Q: What does PBE give for cubic Ge1 Si1 V6 in #200?
A: The unit cell dimension a is 4.730 Å, the ρ is 6.376 g/cc, the nearest-neighbor distance averaged over all atoms is 2.386 Å, the smallest first-neighbour distance of silicon is 2.630 Å and the first-shell Si bond distance (max.) is 2.630 Å.

Task: estimate the LDA result for orthorhombic Co1 Fe2 in #69.
Answer: density of states within about 0.2 eV of the Fermi energy 1.110 states/eV per atom, avg. Fermi velocity v_F 3.004 10⁵ m/s, electron spin polarization in an energy window around E_F -23.24 % and largest atomic spin magnetic moment 2.347 Bohr magnetons

Q: What does PET-OMat-S (machine-learned potential) give for orthorhombic Nb2 O8 Ta1 Ti1 in #47?
A: The incompressibility is 210 GPa.

Task: estimate the GW (G0W0@PBE) result for trigonal Al3 As2 P1 in #156.
Answer: calculated band gap 2.0 eV

Task: estimate the r2SCAN result for cubic Cd1 Gd1 Hg1 Pt1 in #216 (remark: doubtful: it includes the strain energy of another functional's geometry).
Answer: formation enthalpy -0.6 eV/atom

Task: estimate the PBE+D3 result for 2H-InAs.
Answer: energy difference ΔE with respect to the P4/mmm phase -332.8 meV per atom

Q: What does HSE06@PBE give for a sheet of Bi2Sb4Se6Te3?
A: The EA is 4.6 eV.

Q: What does PBEsol give for orthorhombic As1 Au1 K2 in #63 (+2% biaxial strain in (001), no Poisson relaxation)?
A: The lowest optical-branch frequency at the BZ center (negative for an imaginary mode) is 42.53 cm⁻¹.

Q: What does r2SCAN give for CsBiNb2O7 in P4/mmm?
A: The formation enthalpy is -2.5 eV/atom.

Q: What does LAK give for spinel CdGa2O4 in Fd-3m?
A: The effective mass of electrons is 0.24 m_e.

Task: estimate the PBE+U result for In2Mn2O7 in Fd-3m.
Answer: formation enthalpy -1.9 eV/atom

Task: estimate the r2SCAN result for cubic Ru1 Si1 in #216.
Answer: formation enthalpy 0.3 eV/atom
In the lab, Ru1 Si1 (phase not stated) shows a formation enthalpy of -0.347 eV/atom (298 K).

Q: What does PBEsol give for a sheet of Cl5 I1 Sn3 (remark: doubtful)?
A: The E_vac − E_VBM is 6.4 eV.

Q: What does PBE give for cubic Br3 Li6 N1 in #225?
A: The ρ is 2.684 g/cc, the nearest-neighbor distance averaged over all atoms is 2.233 Å, the unit cell dimension a is 9.007 Å and the min. NN distance for Li is 1.904 Å.
In experiments on it, a = 8.928 Å (powder X-ray diffraction).

Task: estimate the PBE result for PtCoSi4 in R-3m.
Answer: ρ 6.950 g/cc, nearest-neighbor distance averaged over all atoms 2.346 Å, unit cell dimension a 3.916 Å, cell parameter along the c axis 19.77 Å and average Pt-site bond length (8 nearest neighbors) 2.503 Å

Q: What does PBEsol give for cubic As1 Ca3 F3 in #221?
A: The ρ is 2.774 g/cc, the nearest-neighbor distance averaged over all atoms is 2.662 Å, the unit cell dimension a is 5.325 Å and the average F-site bond length (4 nearest neighbors) is 2.662 Å.

Task: estimate the vdW-DF-cx result for hexagonal Mo1 P1 in #187 ((10-10)-plane biaxial strain: +1%).
Answer: volume 14 A^3/atom
As measured, unstrained Mo1 P1 (P-6m2) has a volume of 14.35 Å³/atom (diffraction).

Q: What does optB88-vdW give for monoclinic Mg1 O6 Si2 Zn1 in #8 (+2% strain along [010], no Poisson relaxation)?
A: The effective mass of electrons is 0.39 m_e.

Task: estimate the PBE+D3(BJ) result for tetragonal Se3 W1 in #130.
Answer: calculated minimum vertical band gap 0.407 eV

Q: What does HSE06@PBE give for zinc-blende ZnS in #216 ((110)-plane biaxial strain: +1.5%)?
A: The calculated band gap is 3.2 eV.
As measured, unstrained ZnS (β, F-43m) has a band gap of 3.6 eV (0 K).

Task: estimate the PBEsol result for trigonal Mo1 N2 Nb1 in #164.
Answer: density of states within about 0.4 eV of the Fermi energy 0.377 states/eV per atom and Γ-point frequency of the computational cell's topmost phonon branch 611.6 cm⁻¹

Task: estimate the PBE+D3(BJ) result for trigonal Cl1 P1 Zr1 in #156 ((0001)-plane biaxial strain: -2.4%).
Answer: volume 22 A^3/atom

Task: estimate the r2SCAN result for Ga2ScAlO6 in P1 (+1% biaxial strain in the (100) plane).
Answer: directionally averaged hole effective mass (harmonic mean) 3.832 m_e, strain energy E_s 1.489 meV per atom and half-trace of the in-plane stress tensor (compression negative) 2.189 GPa

Task: estimate the PBEsol result for rhombohedral F5 K4 Li1 in #166.
Answer: calculated band gap 6.1 eV

Q: What does PBEsol give for a sheet of Ga1 S1 (+3% in-plane biaxial strain) (remark: doubtful; without LO-TO splitting)?
A: The highest-frequency Γ mode without LO–TO splitting is 347 cm⁻¹.

Q: What does EAM (force field) give for orthorhombic Co1 Ni1 Pt1 in #44 (uniaxially strained by +0.75% along [100])?
A: The volume is 12 A^3/atom.

Q: What does PBEsol give for double perovskite Sr2MgMoO6 in #87 (uniaxially strained by +1.2% along [100])?
A: The strain energy E_s is 1.070 meV per atom and the axial stress under uniaxial loading (tensile positive) is 2.327 GPa.

Task: estimate the PBEsol result for a sheet of Sb2 Te3 (+6% in-plane biaxial strain).
Answer: EA 5.2 eV

Task: estimate the RPBE result for rhombohedral Au1 S2 Sb1 in #166 (remark: doubtful: it includes the strain energy of another functional's geometry).
Answer: formation enthalpy 0.1 eV/atom

Q: What does HSE06 give for Al5P3As2 in R3m?
A: The calculated band gap is 2.1 eV.

Q: What does GW (G0W0@PBE) give for Ga2AlAs3 in P3m1?
A: The calculated minimum vertical band gap is 0.936 eV.

Task: estimate the r2SCAN+D3(BJ) result for tetragonal Ca1 Cl1 F1 in #129 (+1.5% biaxial strain in (001), no Poisson relaxation).
Answer: calculated minimum vertical band gap 6.318 eV